- ordered In$_{0.25}$Al$_{0.75}$As$_{0.5}$Sb$_{0.5}$ (R3m), neutral point defect Sb$_{In}$, 32 atoms per supercell, pure elements as reference: DFT-LDA (remark: doubtful: it includes the strain energy of another functional's geometry) formation energy 1.71 eV
- chalcopyrite AlCuSe$_{2}$, point defect Br$_{Se}$, 1 in every 16 substituted: optB88-vdW (remark: doubtful: it includes the strain energy of another functional's geometry) ΔE$_{sub}$ 1.64 eV
- Bi$_{3}$Pd$_{8}$P (Cm): PET-MAD-S 1.6 (machine-learned potential) (remark: doubtful: it relaxed to a cell whose proportions differ from the given one's by over 8%) VRH shear modulus G 17.55 GPa, aggregate Young's modulus Y (VRH) 50.16 GPa, highest Γ-point phonon frequency of the simulation cell 341.1 cm⁻¹, energy relative to the composition-weighted average of Pd$_{2}$P and Pd$_{2}$Bi in their Cmc21 forms -17.28 meV per atom, Poisson's ratio (Hill) 0.429, longitudinal acoustic velocity (polycrystalline average) 3.504 km/s
- CdCl$_{2}$ (R-3m), isolated sheet, 1 layer thick: r2SCAN+D3(BJ) (remark: doubtful) harmonic average of the effective mass of holes over crystal directions 1.109 mₑ
- W$_{6}$NbCN$_{6}$ (P3m1): hybrid DFT (HSE06) formation energy -0.25 eV atom⁻¹
- CdI2-type SiS$_{2}$, point defect Sn$_{S}$, 1 in every 48 substituted: SevenNet-l3i5+D3(BJ) (machine-learned potential) ΔE$_{sub}$ 1.15 eV
- Ni$_{2}$PtTe$_{3}$Se$_{2}$S (P1): SOGGA11 (remark: doubtful: it includes the strain energy of another functional's geometry) energy relative to the composition-weighted average of PtNi$_{2}$Te$_{3}$Se$_{3}$ and PtNi$_{2}$Te$_{3}$S$_{3}$ in their R3 forms 4.652 meV per atom
- Ru$_{4}$Sb$_{3}$AsS$_{4}$ (P1): hybrid DFT (HSE06) ρ 7.645 g cm⁻³, mean distance to the closest neighbouring atom 2.380 Å, unit-cell edge length a 6.095 Å, b lattice parameter 6.100 Å, unit-cell edge length c 6.168 Å, average distance between As and its 4 nearest neighbours 2.435 Å
- CoPt8 (I4/mmm): OFR2 (remark: doubtful: it includes the strain energy of another functional's geometry) formation energy -0.05 eV atom⁻¹
- ordered ZnSe$_{0.6}$Te$_{0.4}$ (R3m), (11-20) surface, 8.2 Å slab: hybrid DFT (HSE06) ionization energy 6.00 eV
- Zn$_{3}$Pt$_{2}$Sr (P6/mmm), point defect Zr$_{Sr}$, 1 in every 6 substituted: r2SCAN+D3(BJ) density of states N(E) averaged over approximately E$_{F}$ ± 0.4 eV 0.367 states/eV per atom
- chalcopyrite MgSiP2 (I-42d), Ti substituting for Si, 1 in 8: DD-RSH-CAM calculated largest spacing between adjacent energy levels near the Fermi level 2.236 eV, calculated gap between the highest occupied and lowest unoccupied levels 2.236 eV [experiment: undoped MgSiP2 (chalcopyrite, I-42d): band gap 2.34 eV (UV-vis-NIR transmittance)]
- Zn$_{2}$CuTa (P4/mmm), (110) surface, 7.9 Å slab: hybrid DFT (HSE06) (remark: doubtful: it includes the strain energy of another functional's geometry) surface energy 1.84 J/m^2
- hexagonal close-packed Sn, (11-20) surface, 11.8 Å slab: DFT (r2SCAN) mean distance to the closest neighbouring atom 3.102 Å, slab thickness between the outermost nuclei 9.593 Å, shortest interatomic distance 3.068 Å
- Ti$_{3}$PbO$_{7}$ (P2$_{1}$/m), point defect Sb$_{Ti}$ (site 3 of 3), 1 in every 12 substituted: hybrid DFT (HSE06) ΔE$_{sub}$ 7.28 eV
- NbRuRhAl (P4mm), (110) surface, 6.3 Å film: hybrid DFT (HSE06) density of states N(E) averaged over approximately E$_{F}$ ± 0.2 eV 0.368 states/eV per atom
- Ga2Al2N3As (P1), Si substituting for As (next to 1 Al and 3 Ga), 1 in 4: SOGGA density of states N(E) averaged over approximately E$_{F}$ ± 0.4 eV 0.050 states/eV per atom
- PbS$_{2}$, slab model of the (010) surface, ≈10 Å thick, Pb → Mn substitution at the outermost Pb sites: PBEsol+SOC density of states N(E) averaged over approximately E$_{F}$ ± 0.2 eV 0.216 states/eV per atom, maximum site-projected spin moment 4.268 μB, largest single-atom μ$_{orb}$ (magnitude) 0.004 μB
- MoNbO$_{5}$ (P4/nmm): AM05 density of states N(E) averaged over approximately E$_{F}$ ± 0.4 eV 0.310 states/eV per atom
- Cs$_{2}$GeCl$_{3}$Br (Fmm2): PET-OMAD-S (machine-learned potential) atomic volume 33.8 Å3/atom
- CdVI$_{4}$, neutral point defect Vac$_{V}$ in a sheet, 36 atoms per supercell, pure elements as reference: r2SCAN+D3(BJ)-ATM (remark: doubtful: it includes the strain energy of another functional's geometry) formation energy 2.40 eV
- AuIrTi$_{4}$ (P4/mmm), (110) surface, 4.3 Å slab: DFT (r2SCAN) mean distance to the closest neighbouring atom 2.594 Å, slab thickness between the outermost nuclei 2.170 Å, shortest interatomic distance 2.517 Å
- Pb$_{2}$BaS$_{3}$ (P-3m1), point defect P$_{S}$ (next to 3 Ba and 3 Pb), 16.7% P doping: hybrid DFT (HSE06) (remark: doubtful: the moment doesn't fit the electron count, so bands are partly filled on this k-mesh) calculated largest spacing between adjacent energy levels near the Fermi level 1.014 eV, calculated gap between the highest occupied and lowest unoccupied levels 0.000 eV, cell spin magnetic moment 0.556 μB, maximum site-projected spin moment 0.117 μB
- Ga$_{3}$Pt$_{4}$Sr$_{2}$Si (C222), point defect Ge$_{Ga}$ (4-fold site), 1 in every 9 substituted: r2SCAN+SOC density of states N(E) averaged over approximately E$_{F}$ ± 0.4 eV 0.410 states/eV per atom